Rb3Y2(BO3)3 (Pna21): theory against experiment

### Volume
| source | value | notes |
|---|---|---|
| measured | 14.88 Å³/atom | 113 K, diffraction |
| r2SCAN | 15 Å³/atom | calculated |